compound & symmetry & system & experiment & method & remark & result \\
\hline
ordered InSe$_{0.75}$S$_{0.25}$ & Pm$\bar{3}$m & - & - & LDA & doubtful: it includes the strain energy of another functional's geometry & energy of mixing from InSe and InS in the Fm-3m structure 7.248 meV/atom \\
InGaO3 & R3c & neutral In-on-Ga antisite, 40-atom cell, from the pure elements & - & r2SCAN & - & formation energy 0.93 eV \\
PbZnS2 & R-3m & Bi substituting for Pb, under -4.5% of biaxial strain in the (0001) plane (on the ordered crystal's own axes), 1 in 8 & - & rev-vdW-DF2 & doubtful & net spin moment of the cell 0.357 μB; largest spin moment on one atom 0.034 μB \\
indium(II) telluride (InTe) & P6$_3$/mmc & free-standing 2D crystal, number of layers: 1 & - & r2SCAN+D3(BJ) & - & electron affinity 3.72 eV \\
WHfC & P3m1 & (11$\bar{2}$0) surface plane, t$_{film}$ = 6.2 Å & - & PBEsol & - & work function 3.50 eV \\
VPb$_2$YO$_6$ & Amm2 & - & - & PET-OMat-S (machine-learned potential) & - & lowest optical phonon at the zone centre (negative if imaginary) 46.36 cm⁻¹ \\
orthorhombic CoTe2 & Pnnm & - & volume = 21.60 Å³/atom (diffraction) & PBE & - & volume 22.3 Å³ per atom \\
zinc-blende Si$_{0.5}$Ge$_{0.5}$ & F$\bar{4}$3m & (110) surface plane, 15.9 Å thick hydrogen-passivated film & - & MACE-MPA-0 (machine-learned potential) & - & surface energy relative to the bulk and H2 molecules 0.155 J/m² \\